Calculated properties

spinel magnesium scandium selenide in Fd-3m, cubic | GW (G0W0@r2SCAN) | calculated bandgap energy: 2.78 eV [experimental value: band gap = 2.3 eV (powder, optical absorption)]
SrCaSn₂ in Pmc2₁, orthorhombic | r2SCAN meta-GGA | 4d-projected local density of states at the Fermi level per eV per strontium atom: 0.49 | 3d-projected local density of states at the Fermi level per eV per calcium atom: 0.31 | 5s-projected local density of states at the Fermi level per eV per tin atom: 0.027 | 5p-projected local density of states at the Fermi level per eV per tin atom: 0.25
BiInS₂ in P2₁/m, monoclinic | r2SCAN+rVV10 | electronic density of states at the Fermi level N(EF): 0.010 per eV per atom
K₂AgVS₄ in Fddd, orthorhombic | r2SCAN+rVV10 | avg. Bader charge (K): 0.84 e | avg. Bader charge (Ag): 0.35 e | avg. Bader charge (V): 1.57 e | avg. Bader charge (S): -0.90 e
YNi₄In₆ in I-42m, tetragonal | r2SCAN meta-GGA | bulk resistivity times mean free path along the axis where the product is largest: 39.2 ×10⁻¹⁶ Ω m²
BaRh4Sb2O12 in I4/m | r2SCAN meta-GGA | energy above the convex hull: 0.0 meV atom⁻¹ | atomisation energy per atom: 4.78 eV atom⁻¹ | crystal density: 6.78 g/cm^3 | energy of formation including the spin-orbit interaction: -1.465 eV atom⁻¹
DyAuSn in P6₃mc, hexagonal, Sn-119 Mossbauer data | r2SCAN meta-GGA | Sn IS vs. CaSnO₃ or SnO₂: 1.68 mm/s | quadrupole splitting ΔEQ of Sn: -0.72 mm/s | tin electric field gradient (Vzz): 8.67 ×10²¹ V/m² | tin electric field gradient (EFG) asymmetry parameter: 0.00
Sr₂Zn₅Sn₃ in P4mm, tetragonal | r2SCAN meta-GGA | unscreened Drude ħω_p: 4.21 eV | minimum unscreened plasma energy over polarizations: 2.35 eV | ħω of the lowest plasmon: 12.13 eV | solar absorptance of an opaque sample: 43 % | daylight transmittance of a 10 nm film: 19 % | hyperbolic bandwidth: 0.08 eV